Simulation summary

Ti4TaC5 in I4/m | TM | near-Fermi-level density of states (DOS, window half-width ≈ 0.2 eV): 0.215 states/eV per atom
3R-WS2 in R3m | rev-vdW-DF2 | calculated E$_g$^dir: 1.885 eV; vs measured: smallest direct gap 2.06 eV (3R, 77 K, A exciton transition energy, exciton binding not added)
NaGeBiTe$_3$ in P3m1 | GGA-PBEsol | formation energy: -0.36 eV atom⁻¹
D019 WIr$_3$ in P6$_3$/mmc | GGA-PBEsol | lattice parameter a: 5.490 Å | unit-cell parameter c: 4.382 Å | density ρ: 22.08 g/cm3 | average distance from each atom to its closest neighbor: 2.703 Å; vs measured: a = 5.499, c = 4.394 Å (powder, time-of-flight neutron diffraction)
Sc3Ga2Al3N8 in Cmm2 | r²SCAN | formation energy: -1.42 eV atom⁻¹
Ag$_2$O$_3$ in Fdd2 | GGA-PBEsol | m$_e$*: 0.90 m0
CO$_2$ in P4$_2$/mnm, at 6 GPa | r²SCAN+rVV10 (remark: without LO-TO splitting) | highest Γ-point phonon frequency: 2379 cm-1; vs measured: CO2 (alpha-CO2 (cubic), Pa-3): highest zone-centre phonon 2344 cm⁻¹ (film, 65 K, infrared transmission spectroscopy)
Hf$_2$VIn in P4/mmm | revTPSS | formation energy: -0.11 eV atom⁻¹